We ran WC on filled skutterudite LaRu<sub>4</sub>P<sub>12</sub> and found that its calculated band gap is 0.00 eV. In the lab, it shows a band gap of 0 eV (filled skutterudite, a metal, no gap).
When WTaSTe<sub>3</sub> [#156] (P = 4 GPa) is calculated with rev-vdW-DF2, the calculated band gap is 0.00 eV.
We ran DFT-PBEsol on t-Te (uniaxial strain ∥ [1-100]: -0.8%) and found that its calculated band gap is 0.00 eV. Measurements on unstrained Te (P3221) find a band gap of 0.33 eV.
When RuCo<sub>4</sub>Si<sub>10</sub> [#166] (uniaxial [0001] strain of +3%, laterally clamped) is calculated with DFT (LDA), the calculated band gap is 0.00 eV.
When AlB<sub>7</sub>N<sub>6</sub>P<sub>2</sub> [#8] (P = 1.5 GPa) is calculated with PBE+D3(BJ), the calculated band gap is 0.52 eV.
When TaZrS<sub>4</sub> [#187] is calculated with PBE+D3(BJ), the calculated band gap is 0.00 eV.
When CdS [P63/mmc] (-1% uniaxial strain along [11-20]) is calculated with HSE06@PBE, the calculated band gap is 1.63 eV. In experiments on unstrained CdS (phase not stated), the band gap is 2.3 eV (Pt-loaded photocatalyst).
When InGaAsSb [Pmm2] (+1.2% uniaxial strain along [100]) is calculated with DFT-PBE, the calculated band gap is 0.00 eV.
When CsCl-type FeAl is calculated with DFT (r2SCAN), the calculated band gap is 0.00 eV. Measurements on FeAl (Pm-3m) find a band gap of 0 eV (metallic, no gap).
When CeZr [#166] (+1.5% equibiaxial strain in (0001), other strain components zero) is calculated with DFT-PBE, the calculated band gap is 0.00 eV.
We ran hybrid DFT (HSE06) on PbSn<sub>4</sub>S<sub>5</sub> [#139] (lattice parameters set to PbSn<sub>4</sub>Se<sub>5</sub> values) (remark: doubtful: a control may not isolate what it is meant to, or may not be quite as described) and found that its calculated band gap is 0.52 eV.
We ran BLYP on ZrO2 [P42/nmc] and found that its calculated band gap is 3.89 eV. Measurements on it find a band gap of 5.8 eV (tetragonal).